Simulation summary

r2SCAN predicts that intermetallic ScZr2Rh2 (I4/mmm) has a bulk modulus of 144 GPa.

r2SCAN predicts that a (102)-oriented surface of ZrP2 (zirconium phosphide) (Pnma) has a surface energy of 1.20 J/m2.

r2SCAN predicts that U3Zr6C7N2 (P-31m) has a net magnetic moment of 0.00 μB/atom.

r2SCAN predicts that ordered Hf2.5Ti0.5C2 (C2/m) has a bulk modulus of 177 GPa.

Experimentally, GeS2 (P21/c) has a formation enthalpy of -125 kJ/mol (at 298 K, by fluorine bomb calorimetry). HSE06 predicts that GeS2 (I4_1/a) has a formation energy of -0.39 eV/atom.

HSE06 gives Li2ZnSe2 (lithium zinc selenide) (Pmm2) a calculated band gap of 2.81 eV.

r2SCAN predicts that Al4SiCN4 (R3m) has a formation energy of -1.34 eV/atom.

r2SCAN predicts that KSc(CO3)2 (R-3) has a density of 2.65 g/cm³, an energy above competing phases of -98 meV/atom and a cohesive energy of 5.98 eV/atom.